First-principles data

[PBE] Ba2ZrTiO6 (barium zirconium titanium oxide) (space group Fm-3m) (remark: doubtful: it includes the strain energy of another functional's geometry): energy difference ΔE with respect to the P4/mmm phase = -14.32 meV/atom
[PBE] FeNi5O6 (space group C2/m), +2% biaxial strain in the (001) plane (remark: not the ground state; doubtful): total magnetic moment per atom = 1.2 μB/atom
[GFN1-xTB (tight binding)] C3Si6Sn (space group Cm): electronic DOS in a window of about ±0.2 eV centered on the Fermi energy = 0.245 states/eV per atom
[r²SCAN] Co4C2AsCl (space group P-6m2): lattice constant a = 3.011 Å, lattice parameter c = 10.97 Å, ρ = 7.131 g/cc, mean nearest-neighbour distance = 2.092 Å, minimum first-shell coordination distance d_min of C = 1.911 Å, maximum first-shell C–neighbour separation r_max = 2.014 Å
[LDA] Ba2CaWO6 (barium calcium tungsten oxide) (space group I4/m), -4.5% biaxial strain in the (110) plane, other dimensions held (remark: doubtful): hole conductivity effective mass (directional harmonic mean) = 2.884 m_e
[SevenNet-l3i5 (machine-learned potential)] CaSrPb2O6 (calcium strontium lead oxide) (space group P4/mmm): softest optical mode frequency at q = 0 (negative if unstable) = -220.7 cm-1
[PBEsol] WMoN2 (tungsten molybdenum nitride) (space group P-3m1), +2% biaxial strain in the (11-20) plane, other dimensions held: calculated electronic band gap = 0.0 eV
[PBEsol] hexagonal diamond Si, -1.2% uniaxial strain along [1-100] (remark: doubtful: the gap is so narrow that the bands may be crossed or inverted): calculated lowest direct band-gap energy E_dir = 0.960 eV; vs experiment: unstrained Si (Fd-3m): smallest direct gap = 3.4 eV (300 K)
[CHGNet 0.3.0 (machine-learned potential)] Nb (space group Fm-3m) (remark: doubtful: the cell is unstable against strain in DFT): elastic stiffness c11 = 135.6 GPa, elastic stiffness c12 = 149.1 GPa, elastic stiffness c44 = 27.89 GPa
[MACE-MPA-0 (machine-learned potential)] ScInGa2O6 (space group R3), +1.6% biaxial strain in the (0001) plane: ΔE vs. the undeformed cell = 6.216 meV/atom, ⟨σ_∥⟩ (tension positive) = 5.456 GPa
[PET-OMAD-S (machine-learned potential)] rocksalt AlP: energy difference ΔE with respect to the wurtzite phase = 198.0 meV/atom
[r2SCAN+D3(BJ)] Bi3SSbTe5 (space group P1), +2.25% shear strain between [010] and [100]: ΔE vs. the undeformed cell = 1.298 meV/atom, τ_shear = 0.559 GPa
[PBE] HfTiO4 (hafnium titanium oxide) (space group Pmn2_1), +2.25% biaxial strain in the (001) plane, other dimensions held: ΔE vs. the undeformed cell = 15.25 meV/atom, ⟨σ_∥⟩ (tension positive) = 5.409 GPa
[non-SCC DFTB (tight binding)] α-cristobalite SiO2 (space group P41212): energy difference ΔE with respect to the C2/c phase = 2.98 meV/atom
[PBE] Bi2EuIO4 (space group P4/mmm): volume = 19 Å^3/atom; vs experiment: volume = 18.52 Å³/atom (diffraction)
[PBEsol] Ga4AlP5 (gallium aluminum phosphide) (space group I-4): hole conductivity effective mass (directional harmonic mean) = 0.236 m_e
[PBEsol] In2GaP3 (space group I-4m2), -3% biaxial strain in the (001) plane (remark: without LO-TO splitting): ω_max(Γ) = 358 cm-1
[HSE06@PBE] Zr2HfO6 (space group I4/mmm), at 4.5 GPa: calculated electronic band gap = 5.5 eV
[PBEsol] F2HIn (space group P4/mmm): softest optical mode frequency at q = 0 (negative if unstable) = 29.87 cm-1, mean clamped-ion dielectric constant = 2.801
[r²SCAN] Ge2HfN8Si3 (space group C2), -3% biaxial strain in the (001) plane: ⟨σ_∥⟩ (tension positive) = -13.75 GPa
[PBEsol] SrMn2P2 (strontium manganese phosphide) (space group P-3m1): total magnetic moment per atom = 0.7 μB/atom
[WC] epsilon-CoSi, -3% biaxial strain in the (001) plane (remark: doubtful): ⟨σ_∥⟩ (tension positive) = -14.38 GPa
[PBE] VCrSe2 (vanadium chromium selenide) (space group C2/m), +2% biaxial strain in the (001) plane, other dimensions held: total magnetic moment per atom = 0.0 μB/atom
[SevenNet-l3i5 (machine-learned potential)] Cu-Au-Sn compound Cu2AuSn (space group Fm-3m): elastic stiffness c11 = 92.79 GPa, elastic stiffness c12 = 110.6 GPa, elastic stiffness c44 = 17.03 GPa
[PET-OMat-S (machine-learned potential)] PtCo2Al6 (space group Immm): formation energy per atom = -0.5 eV per atom
[PBEsol] Zn-Pt compound ZnPt (space group P2_13): volume = 14 Å^3/atom; vs experiment: ZnPt (P4/mmm): volume = 14.40 Å³/atom (diffraction)
[optB88-vdW] Al2GeSiY2 (space group Amm2), at 8 GPa: electronic DOS in a window of about ±0.2 eV centered on the Fermi energy = 0.268 states/eV per atom
[PBE] SiSn (space group P-6m2) (remark: doubtful: the gap is so narrow that the bands may be crossed or inverted): calculated lowest direct band-gap energy E_dir = 0.073 eV
[LDA] alpha-MnS, on the lattice of MnSe: average Fermi velocity = 5.271 10⁵ m/s, spin polarisation in the vicinity of the Fermi level = -14.71 %, maximum spin magnetic moment on a single atom = 3.901 μ_B; vs experiment: unstrained MnS (α, Fm-3m): ordered moment = 5 μB (for Mn, low temperature, neutron diffraction)
[PW91] Y3Sc2InN6 (space group P3m1): electron effective mass m* = 0.31 m_e
[PBE+D3(BJ)] SSb2Te2 (space group P3m1), -1.2% biaxial strain in the (0001) plane: lattice constant a = 4.092 Å, lattice parameter c = 29.11 Å, ρ = 6.263 g/cc, mean nearest-neighbour distance = 2.907 Å, minimum first-shell coordination distance d_min of Te = 2.954 Å, maximum first-shell Te–neighbour separation r_max = 3.155 Å
[LAK] Pb2ZrNbO6 (space group R3m): electronic DOS in a window of about ±0.2 eV centered on the Fermi energy = 0.372 states/eV per atom